crystal	symmetry	case	theory	remark	result	lab value
YScAsTe	R3m	(11-20) surface plane, 10.0 Å film	LDA	-	near-Fermi-level density of states (DOS, window half-width ≈ 0.2 eV) 0.444 states/eV per atom	-
PbSe2	I4/mcm	-	r²SCAN	-	a 6.475 Å; c-axis lattice parameter 7.809 Å	a = 6.427, c = 7.703 Å (powder X-ray diffraction)
La2GeI2	R-3m	2D form, 1 layer	HSE06	-	calculated electronic band gap 0.74 eV	-
Ga6AlAs7 (gallium aluminum arsenide)	I-4m2	mercury at the gallium position (Hg(Ga)) (site 3 of 3), 16.7% Hg	r²SCAN	-	a 4.008 Å; c-axis lattice parameter 40.84 Å; mean dopant-site bond length (CN = 4) 2.639 Å; relative change in mean atomic volume 2.896 %	-
ordered AlAs0.25Sb0.75	P3m1	(11-20) surface plane, 10.6 Å film	MACE-MPA-0 (machine-learned potential)	-	surface energy 0.45 J/m²	-
Ge3SiC4	Pm	-	LDA	-	near-Fermi-level density of states (DOS, window half-width ≈ 0.4 eV) 0.234 states/eV per atom	-
Y6MoO12 (yttrium molybdenum oxide)	R-3	hafnium at the yttrium position (Hf(Y)), 1 in 12	HSE06	-	a 9.721 Å; c-axis lattice parameter 9.238 Å; mean dopant-site bond length (CN = 7) 2.199 Å; relative change in mean atomic volume -1.364 %	-
Ag2GeTe3	Cc	(010) surface plane, 6.7 Å film	HSE06	-	calculated electronic band gap 0.91 eV	bulk Ag2GeTe3 (phase not stated): band gap 0.25 eV (existence of the compound disputed)
NaCdPS4	I-4	(100) surface, 12.8 Å film	r²SCAN	doubtful: it includes the strain energy of another functional's geometry	surface energy 0.22 J/m²	-
intermetallic Sc3Ru2Co	Cmmm	-	PBEsol	without LO-TO splitting	top zone-centre optical mode 274 cm⁻¹	-
ordered Cd0.625Hg0.375Te	P-4	-	PBEsol	-	calculated E_gap (HOMO-LUMO) 0.083 eV	-
Li5CuO4	P-1	(100) surface, 6.6 Å film	HISS	-	calculated electronic band gap 3.63 eV	-